Simulation summary

When orthorhombic VAu₂ (Cmcm) is calculated with r²SCAN, the volume is 16.7 Å³/atom. In experiments on it, the volume is 15.93 Å³/atom (diffraction). We ran r2SCANh on NaCl-type potassium hydride and found that its volume is 22.6 Å³/atom. As measured, KH (Fm-3m) has a volume of 23.15 Å³/atom (diffraction).